Simulation summary

At the LDA level, BiRuO3 [R3c] shows an electronic density of states near the Fermi level (within about 0.4 eV) of 0.612 states/eV per atom.
At the GGA-PBE level, the (001) surface of AlCu [Pmmn] (5.2 Å film) shows an electronic density of states near the Fermi level (within about 0.2 eV) of 0.333 states/eV per atom.
According to PBE+D3(BJ), ordered InSe0.75S0.25 [#156] has a unit-cell parameter a of 3.992 Å and a unit-cell edge length c of 16.73 Å.
According to rev-vdW-DF2, tellurium on the selenium site (TeSe) (site 4 of 4) in a sheet of GeSb2Se4 (1 in 16) (remark: doubtful) has an EA of 4.78 eV.
According to PBE+D3, zinc-blende AlP(110) surface [#216] (7.7 Å film) has an EA of 4.19 eV.
According to r²SCAN+rVV10, a sheet of In2SeS [R3m] (4 layers) (remark: doubtful) has an EA of 5.01 eV.
At the LDA level, a neutral copper-on-gallium antisite defect (CuGa) (site 1 of 2) in ordered CuIn0.25Ga0.75O2 [#12] (32-atom cell) shows an average outward breathing displacement of the defect's nearest neighbours of 0.039 Å and a greatest distance moved by any host atom of 0.065 Å.
According to MACE-MPA-0 (machine-learned potential), ordered Ta0.5Nb0.5C(11-20) surface [#187] (4.7 Å film) has a surface energy of 2.79 J m-2.
At the GGA-PBE level, LiNbO3-type GaFeO3 [#161] (remark: not the ground state; doubtful: it includes the strain energy of another functional's geometry) shows a mixing enthalpy with respect to R-3c Fe2O3 and R-3c Ga2O3 of 53.43 meV atom⁻¹.
At the GGA-PBEsol level, the (110) surface of Heusler MnCo2Si [Fm-3m] (3.9 Å film) shows an electronic density of states near the Fermi level (within about 0.2 eV) of 0.893 states/eV per atom, a near-EF spin polarization of 8.29 % and a largest single-site spin moment (m_max) of 3.287 μB.
In the lab, bulk KMgBi (P4/nmm) shows a band gap of 0.02 eV (single crystal, 5.2 K, scanning tunnelling spectroscopy). At the HSE06@PBE level, KMgBi(100) surface [#129] (7.3 Å film) shows a calculated band gap of 0.83 eV.
Experiment gives YTaO4 (M' monoclinic, P2/c) a formation enthalpy of -2067 kJ/mol (powder, 298 K, oxide melt solution calorimetry with literature oxide enthalpies). According to SevenNet-0 (machine-learned potential), YTaO4 [C2/m] has an E_f of -3.24 eV atom⁻¹.
At the PET-MAD-S 1.6 (machine-learned potential) level, Hf2Zr2AuCu [#12] shows an isotropic shear modulus μ (Hill approximation) of 43.78 GPa and a Hill Young's modulus EH of 115.5 GPa.
According to GGA-PBE, wurtzite ZnSe(11-20) surface (10.1 Å film) has a mean NN distance of 2.436 Å, a vertical distance between the film's topmost and bottommost nuclei of 8.385 Å and a separation of the closest pair of atoms of 2.394 Å.
At the GGA-PBE level, ordered Ta0.5Nb0.5P(100) surface [#44] (10.0 Å film) shows a surface energy of 2.70 J m-2.
According to r²SCAN+D3(BJ), a sheet of WSSe [#8] (1 layer) has a mean NN distance of 2.445 Å, a thickness t measured between outermost atomic centres of 3.434 Å, a unit-cell parameter a of 3.236 Å and a unit cell dimension b of 5.593 Å.
According to GGA-PBE, TiRuO4(010) surface [#65] (10.0 Å film) has a magnetic moment of 0.26 μB/atom.
According to CHGNet 0.3.0 (machine-learned potential), Sc2CSe(11-20) surface [#166] (7.0 Å film) has a surface energy of 1.11 J m-2.
According to GGA-PBE, TiSiGe(001) surface [#13] (6.0 Å film) has a WF of 4.55 eV.
According to r²SCAN, ZrV [Pm-3m] has a magnetic moment of 1.41 μB/atom.
According to LDA, a (110) film of Co (about 9 Å thick, with Ni for the outermost Co) has an electronic density of states near the Fermi level (within about 0.2 eV) of 1.306 states/eV per atom, a near-EF spin polarization of -70.42 % and a largest single-site spin moment (m_max) of 1.658 μB.
According to r²SCAN+SOC, the (110) surface of TlBi [F-43m] (19.4 Å film) (remark: doubtful: the cells may differ in a second way, such as a distortion that only some of them made, so their differences needn't come from the stated change) has an electronic density of states near the Fermi level (within about 0.2 eV) of 0.176 states/eV per atom.
According to LDA, ordered In0.5Ga0.25Al0.25P(11-20) surface [#156] (10.1 Å film) has an EA of 4.08 eV.
At the PBE+D3(BJ) level, zinc-blende SnC(110) surface [#216] (8.9 Å film, hydrogen-capped) shows an EA of 2.69 eV.
At the rigid-ion Morse (force field) level, ordered Sn0.5Ge0.5O2 [#109] shows an atomic volume of 10.7 Å3/atom.
According to optB88-vdW, a sheet of MoSeTe [#6] (1 layer) (remark: doubtful) has an ionisation energy of 5.12 eV.
At the SevenNet-l3i5 (machine-learned potential) level, the neutral hafnium vacancy (VHf) in ordered Hf0.5Ti0.5Si2 [#22] (36-atom cell, from the pure elements) shows an E_f of 3.25 eV.
According to PET-OMAD-S (machine-learned potential), a neutral indium-on-scandium antisite defect (InSc) (site 2 of 3) in ordered In0.5Ga0.125Sc0.375N [#156] (48-atom cell, from the pure elements) has an E_f of 3.69 eV.
According to GGA-PBEsol, YAlGe(010) surface [#63] (15.5 Å film) has a surface energy of 1.41 J m-2.
According to r²SCAN, ordered Hf0.5Zr0.5(11-20) surface [#187] (4.8 Å film) has an electronic density of states near the Fermi level (within about 0.2 eV) of 1.002 states/eV per atom.
As measured, CdSe (phase not stated) has an ionisation energy of 6.62 eV (single crystal, (110) face, 1x1 surface). At the GGA-PBEsol level, cubic CdSe(110) surface [#216] (8.8 Å film) shows an ionisation energy of 5.79 eV.
Measurements on MgO (Fm-3m) find an electron affinity of 1 eV. According to HSE06@PBE, a (001) slab of periclase (MgO) (4.2 Å film) has an EA of 1.60 eV.